In experiments on SrF2 (Fm-3m), the density is 4.24 g/cm³ (theoretical full density) and a = 5.8 Å. Within GGA-PBEsol, cubic strontium fluoride is found to have a D$_{calc}$ of 4.372 g/cm^3, a mean distance to the closest neighbouring atom of 2.493 angstrom, a unit cell dimension a of 5.757 angstrom and a mean distance between the strontium site and the 8 closest atoms of 2.493 angstrom.